Compound & Space group & System & Functional & Volume [Å³ per atom] & experiment \\
\hline
HgFeGe2O6 & C222 & - & PBE+U & 17.4 & - \\
orthorhombic Zr$_2$TaNbN$_4$ & #25 & - & r2SCAN & 11.3 & - \\
trigonal MgPbAs$_2$ & #156 & - & r2SCAN & 29.2 & - \\
Pb3C2Ge & P63mc & - & PET-OMat-S (machine-learned potential) & 23.5 & - \\
cubic NaCu$_2$ & #227 & - & r2SCAN & 15.2 & - \\
rhombohedral LiYTe$_2$ & #166 & - & LDA & 26.8 & - \\
W$_2$Ni$_3$Si Laves phase & - & [0001] axis strained uniaxially by -0.5% & SevenNet-l3i5 (machine-learned potential) & 12.3 & - \\
Au2ZnO4 & I41/amd & - & PBEsol & 14.1 & - \\
B1 InN & - & [001] axis strained uniaxially by -1.6% & PBE & 13.0 & unstrained InN (P63mc): volume 15.39 Å³/atom (diffraction) \\
tetragonal KIn$_2$CP & #99 & - & PBE & 26.3 & - \\
tetragonal ordered Hf$_{0.25}$Zr$_{0.75}$S$_2$ & #121 & P = 1.5 GPa & PBE & 20.5 & - \\
rhombohedral ordered Ge$_{1.5}$Si$_{1.5}$N$_4$ & #146 & biaxially strained by -1% in the (0001) plane & PBE & 10.5 & - \\
tetragonal CrTiN$_2$ & #123 & - & SevenNet-l3i5 (machine-learned potential) & 9.3 & - \\
Nb3VC2N2 & Cm & - & PBEsol & 10.4 & - \\
14H-SiC & - & - & PBEsol & 10.4 & volume 10.35 Å³/atom (diffraction) \\
orthorhombic TaNbAsP & #44 & biaxially strained by -1.2% in the (010) plane & PBEsol & 16.1 & - \\
monoclinic ordered Sb$_2$S$_{1.5}$Se$_{1.5}$ & #11 & biaxially strained by -1% in the (001) plane & r²SCAN+D3(BJ) & 25.8 & - \\
cubic MgSc$_2$S$_4$ & #227 & starting from the Fd-3m phase & r2SCAN & 21.7 & volume 21.43 Å³/atom (diffraction) \\
cubic Pb$_2$NiMoO$_6$ & #225 & - & PBEsol & 12.1 & - \\
monoclinic VAsO$_4$F & #15 & - & PBE+U & 13.2 & - \\
cubic LiCdBi & #216 & - & PET-OMat-S (machine-learned potential) & 27.9 & - \\
Pt4GeSi3 & Pm & -0.5% biaxial strain in the (001) plane & PET-OMAD-S (machine-learned potential) & 15.1 & - \\
tetragonal Ag$_3$In$_4$ & #139 & [001] axis strained uniaxially by +1.5% & MACE-MPA-0 (machine-learned potential) & 22.9 & - \\
monoclinic Pt$_2$Pd$_2$GeSi$_3$ & #6 & [100] axis strained uniaxially by -1.2% & r2SCAN & 15.2 & - \\